{"compound": "Heusler TiCo2Al", "space_group": "Fm-3m", "system": "+2% uniaxial strain along [001]", "method": "DFT (LDA)", "remark": "doubtful", "mean atomic volume [Å3/atom]": 11.5}
{"compound": "trigonal AlMoNbC", "space_group": "P3̄m1", "method": "r2SCAN+SOC", "N(E) within ~0.2 eV of EF [states/eV per atom]": 0.368}
{"compound": "monoclinic TaAsP", "space_group": "P2/c", "method": "PET-MAD-S 1.6 (machine-learned potential)", "mean atomic volume [Å3/atom]": 17.0}
{"compound": "Ru2As3P", "space_group": "Pm", "method": "DFT-r2SCAN", "mean atomic volume [Å3/atom]": 16.3}
{"compound": "orthorhombic MnOBr", "space_group": "Pmmn", "method": "rVV10", "theoretical energy band gap [eV]": 0.00}
{"compound": "Sc5Al3", "space_group": "I4/mcm", "method": "PET-OMat-S (machine-learned potential)", "elastic constant C44 [GPa]": 19.00, "Poisson's ratio (Hill)": 0.289, "polycrystalline longitudinal elastic wave velocity vl [km s⁻¹]": 6.032, "transverse acoustic velocity vT in polycrystalline form [km s⁻¹]": 3.284, "θD from elastic constants [K]": 393.2}
{"compound": "rhombohedral Al₂Ga₅As₅Sb₂", "space_group": "R3m", "system": "+3% [0001] uniaxial strain", "method": "SG4", "strain energy Es [meV per atom]": 7.452, "tension-positive uniaxial stress [GPa]": 3.344}
{"compound": "trigonal ordered SrCd₀.₅Zn₀.₅OS", "space_group": "P3m1", "method": "rVV10", "remark": "without LO-TO splitting", "highest Γ-point phonon frequency [cm-1]": 564}
{"compound": "YAgSi", "space_group": "P-62m", "method": "DFT-r2SCAN", "ΔHf [eV atom⁻¹]": -0.66}
{"compound": "hexagonal SiHBr₃", "space_group": "P6₃", "method": "r2SCAN+D3(BJ)", "theoretical Eg^dir [eV]": 5.267}
{"compound": "orthorhombic AlGa₂As₃", "space_group": "Cmc2₁", "system": "56% unlike-species pairs, Cmc21 ordering", "method": "MACE-MPA-0 (machine-learned potential)", "mean atomic volume [Å3/atom]": 23.6}
{"compound": "orthorhombic ordered Si₄Sn₀.₅Ge₂.₅C", "space_group": "Fmm2", "system": "strained +2.25% in shear between [100] and [010]", "method": "WC", "N(E) within ~0.4 eV of EF [states/eV per atom]": 0.138}
{"compound": "triclinic C₁₄H₁₄N₄O₆", "space_group": "P1̄", "system": "pressure: 2 GPa", "lab value": "C14H14N4O6 (P-1): a = 3.671, b = 7.603, c = 12.478 Å (single crystal, 100 K, single-crystal X-ray diffraction, on the paper's own axes)", "method": "HSE06+D3", "length of lattice vector a [Å]": 3.522, "b [Å]": 7.322, "unit-cell parameter c [Å]": 12.21, "density [g cm⁻³]": 1.785, "average distance from each atom to its closest neighbor [Å]": 1.132, "distance from nitrogen to the closest atom in its first coordination shell [Å]": 1.017}
{"compound": "hexagonal In₃ScC₃", "space_group": "P6₃/mmc", "system": "keeping the ScGa₃C₃ lattice", "method": "DFT-r2SCAN", "remark": "without LO-TO splitting", "highest Γ-point phonon frequency [cm-1]": 893}
{"compound": "monoclinic Au₈Fe₃", "space_group": "C2/m", "system": "keeping the Fe₃Pd₈ lattice", "method": "AM05", "net spin moment [μB per atom]": 0.83}
{"compound": "SnGe", "space_group": "P21", "method": "DFT-PBEsol", "mean atomic volume [Å3/atom]": 25.0}